Computed values

Formula, Space group, System, measured, Method, Remark, Result
BaZnO2 (barium zincate), P3_121, -, -, r2SCAN, -, splitting between the lowest and next conduction bands at the conduction band minimum 1.59 eV; smallest energy separation to the next band among states near the valence band maximum 0.00 eV; mh* along the lightest direction 3.87 m₀; effective hole mass mh* along the direction of largest mass 4.43 m₀; energy separation between the VBM and the opposite-spin valence band edge 0.00 eV; energy separation between the highest and second-highest valence bands at the VBM k-point 0.08 eV
BaAu2As4, Fddd, -, -, r2SCAN, -, ρ_calc 7.65 g cm⁻³; E_compound − E_competing phases -31 meV/atom; cohesive energy (E_coh) 3.43 eV/atom
BaTa2O6, Pmc21, (013) surface, -, r2SCAN, -, E_surf 1.13 J/m²
A15 V3Pd, -, -, -, r2SCAN, -, net spin moment 0.00 μB/atom
HfNb2C3, Immm, -, -, r2SCAN, -, volume 11.6 Å³ per atom
L12 TaIr3, Pm-3m, (110) surface, -, r2SCAN, -, work function Φ 4.43 eV
CsPt4Ge4, I4/m, (130) slab, -, r2SCAN, -, E_surf 0.71 J/m²
LaNiAsO, P4/nmm, -, -, r2SCAN, -, bulk elastic modulus 95 GPa
Ti4TaV, C2/m, -, -, r2SCAN, -, ρ_calc 6.84 g cm⁻³; E_compound − E_competing phases 78 meV/atom; cohesive energy (E_coh) 5.18 eV/atom; electronic density of states at the Fermi level N(EF) 1.17 per eV per atom
cubic zirconium nitride, -, (100) slab, -, r2SCAN, "on (100), C next to Zr, H to N and Zr", kinetic barrier to dissociation of surface-bound CH4 with the r2SCAN meta-GGA 1.33 eV; kinetic barrier to dissociative adsorption of CH4 gas with the r2SCAN meta-GGA 1.183 eV; r²SCAN transition state energy for dissociative chemisorption of CH4 1.18 eV
Mn3As, Cmcm, -, -, r2SCAN, -, ΔE for the lowest-energy site swap of two unlike atoms 2.73 eV
Ni3(AsO4)2 (nickel(II) arsenate), Cmce, -, -, HSE06, -, computed direct band gap 4.23 eV
RuBe2Zn, P4/mmm, (111) surface, -, r2SCAN, -, work function Φ 5.00 eV
BaZrN2, P4/nmm, -, "band gap 1.97 eV (polycrystal, optical absorption edge)", DD-RSH-CAM with spin-orbit coupling, -, computed VBM–CBM gap 2.31 eV
Cs2MnCl4 (cesium tetrachloromanganate(II)), I4/mmm, -, -, r2SCAN+U+rVV10, -, net spin moment 0.00 μB/atom
A15 Zr3Sn, Pm-3n, (310) slab, -, r2SCAN, -, E_surf 1.62 J/m²
Ti8C4O3, C2/m, -, -, r2SCAN, -, bulk elastic modulus 223 GPa
Mg2Au3Ga, P-3m1, -, -, r2SCAN, -, elongation of the equilibrium crystal shape 1; flatness of the equilibrium crystal shape 1; weighted surface energy of the Wulff shape 0.788 J/m²; ΔEf (5 nm particle) -0.340 eV/atom; sphericity (Wulff construction) 0.94
Fe3AlGe, R-3m, -, -, r2SCAN, -, volume 13.7 Å³ per atom
Zr3AlO, Cmcm, (010) slab, -, r2SCAN, -, H2 adsorption energy ΔE_ads in the molecular state from r2SCAN -0.43 eV
Cu2BeGeTe4, I-4, -, -, "the study of doping limits (r2SCAN+rVV10, against HSE06's band edges)", -, "upper limit of the Fermi level under n-type doping, measured down from the CBM 0.20 eV; E_pin(p-type) − E_VBM -0.19 eV; min(n-type doping limit below CBM, p-type doping limit above VBM) -0.19 eV"
HgAl2Se2, R-3m, -, -, rev-vdW-DF2, -, ρ_calc 4.97 g cm⁻³
Hf2Zr3N4, C2/m, -, -, r2SCAN, -, volume 13.2 Å³ per atom
Lu17MnAl6O36, P1, -, -, HSE06, -, computed VBM–CBM gap 2.98 eV
Hf15Ti16CoAl16, P-3m1, -, -, r2SCAN, -, net spin moment 0.00 μB/atom
PtZn4, I4/m, (110) slab, -, r2SCAN, -, E_surf 1.27 J/m²
GaNbO4 (gallium niobate), Cmmm, (010) slab, -, r2SCAN, -, ionization energy 7.55 eV
Ti3Cu2, P4/nmm, -, -, r2SCAN, -, rigidity modulus 58 GPa; modulus of elasticity 152 GPa
MgZn2Te3, Cc, -, -, r2SCAN+rVV10, -, ρ_calc 4.99 g cm⁻³; E_compound − E_competing phases 15 meV/atom; cohesive energy (E_coh) 2.80 eV/atom
CdIn2GeN4, I-42m, -, -, r2SCAN, -, net spin moment 0.00 μB/atom
mullite-type Bi2Al4O9, -, Pd replacing Al (Pd_Al), -, "r2SCAN, against HSE06's band edges", -, "donor depth below Ec 1.79 eV; EA − EV 2.81 eV; deepest defect energy level (above the VBM or below the CBM, whichever is closer) 1.79 eV"
Mg2PtGe, P6_3/mmc, (11-20) slab, -, r2SCAN, -, work function Φ 4.21 eV